Computed values

When defect chalcopyrite HgGa2Se4 (space group I-4) (+3% uniaxial strain along [001]) is calculated with r2SCAN, the mean atomic volume is 26 Å^3/atom.

When the strontium copper manganese germanide SrCuMnGe2 (space group I-4m2) (+3% uniaxial strain along [001]) is calculated with PBEsol, the mean atomic volume is 19 Å^3/atom.

We ran r2SCAN on Sn2Si4C5Ge (space group Pmm2) (at 5 GPa) and found that its mean atomic volume is 13 Å^3/atom.

We ran r2SCAN on the Co-Cu-Al compound Co4CuAl5 (space group P4/mmm) and found that its mean atomic volume is 12 Å^3/atom.

When the barium strontium gold silicide BaSrAu2Si2 (space group P-6m2) is calculated with r2SCAN, the mean atomic volume is 26 Å^3/atom.

We ran PBEsol on ordered MgTe0.2Se0.8 (space group Immm) and found that its mean atomic volume is 21 Å^3/atom.

We ran SevenNet-l3i5 (machine-learned potential) on the aluminum hafnium niobium oxide AlHf2NbO8 (space group I-4m2) (-2.4% biaxial strain in the (001) plane) and found that its mean atomic volume is 12 Å^3/atom.

We ran r2SCAN on Rb2CuAgHfTe4 (space group C222) and found that its mean atomic volume is 34 Å^3/atom.

When Li2CaPH (space group Cmcm) is calculated with SevenNet-0 (machine-learned potential), the mean atomic volume is 16 Å^3/atom.

When the mercury aluminum selenide Hg3Al2Se6 (space group R3) is calculated with MACE-MPA-0 (machine-learned potential), the mean atomic volume is 29 Å^3/atom.

When the Pt-Cu compound Pt5Cu (space group P-6m2) is calculated with PET-OMat-S (machine-learned potential), the mean atomic volume is 15 Å^3/atom.

We ran r2SCAN on the silver tin thallium sulfide AgSnTlS3 (space group Cmcm) (+0.8% biaxial strain in the (001) plane) and found that its mean atomic volume is 24 Å^3/atom.

We ran HSE06 on CrCoPd6 (space group P4/mmm) (remark: not the ground state; doubtful) and found that its mean atomic volume is 15 Å^3/atom.

We ran rev-vdW-DF2 on WSSe (space group P-6m2) (-0.5% biaxial strain in the (0001) plane) and found that its mean atomic volume is 19 Å^3/atom.

We ran r2SCAN+D3(BJ) on C5H8Te3 (space group C2/c) and found that its mean atomic volume is 15 Å^3/atom.

We ran SevenNet-0 (machine-learned potential) on the calcium titanium tin oxide Ca2Ti2SnO8 (space group C2/m) and found that its mean atomic volume is 13 Å^3/atom.

When Si2CGe (space group Cmm2) (+1% uniaxial strain along [001]) is calculated with MACE-MPA-0 (machine-learned potential), the mean atomic volume is 15 Å^3/atom.

We ran r2SCAN on NaSrHfNbO6 (space group F-43m) and found that its mean atomic volume is 13 Å^3/atom.

We ran r2SCAN on CdMgSTe (space group I-4m2) and found that its mean atomic volume is 23 Å^3/atom.

We ran PBEsol on the Hf-Co compound HfCo8 (space group I4/mmm) (spins ferromagnetic) and found that its mean atomic volume is 11 Å^3/atom.

We ran HSE06 on Pb7SnS6Se2 (space group C2/m) (-0.5% biaxial strain in the (100) plane) and found that its mean atomic volume is 27 Å^3/atom.

When InGa6As6Sb (space group R3m) (at 4 GPa) is calculated with SOGGA, the mean atomic volume is 23 Å^3/atom.

We ran LDA on the La-Co-Pt compound La6Co2Pt (space group P-31m) and found that its mean atomic volume is 29 Å^3/atom.

We ran r2SCAN on the Co-Pd compound Co3Pd5 (space group P4/mmm) (-1.5% biaxial strain in the (001) plane) and found that its mean atomic volume is 13 Å^3/atom.

We ran r2SCAN on the bismuth molybdenum nitride BiMoN3 (space group Ama2) (-1% uniaxial strain along [100]) and found that its mean atomic volume is 16 Å^3/atom.

We ran HSE06 on ScPt6Ag (space group P4/mmm) (+0.8% biaxial strain in the (001) plane) and found that its mean atomic volume is 16 Å^3/atom.

When BiAlO3 (space group R3m) is calculated with vdW-DF3-opt2, the mean atomic volume is 11 Å^3/atom.

We ran PET-OMAD-S (machine-learned potential) on the bismuth telluride Bi2Te3 (space group R-3m) and found that its mean atomic volume is 32 Å^3/atom. Experiment gives it a volume of 33.87 Å³/atom (diffraction).

When Ca3ScNSb2 (space group Immm) is calculated with MACE-MPA-0 (machine-learned potential), the mean atomic volume is 25 Å^3/atom.

When the barium titanium oxide BaTi2O5 (space group C2/m) is calculated with MACE-MPA-0 (machine-learned potential), the mean atomic volume is 13 Å^3/atom. When BaTi2O5 (C2/m) is measured, the volume is 12.68 Å³/atom (diffraction).

When the magnesium hafnium zirconium nitride Mg2HfZrN4 (space group P2/m) (+2% biaxial strain in the (001) plane) is calculated with r2SCAN, the mean atomic volume is 12 Å^3/atom.

We ran PBEsol on the Mg-Mn-Co-Pt compound MgMnCoPt (space group P-42m) and found that its mean atomic volume is 13 Å^3/atom.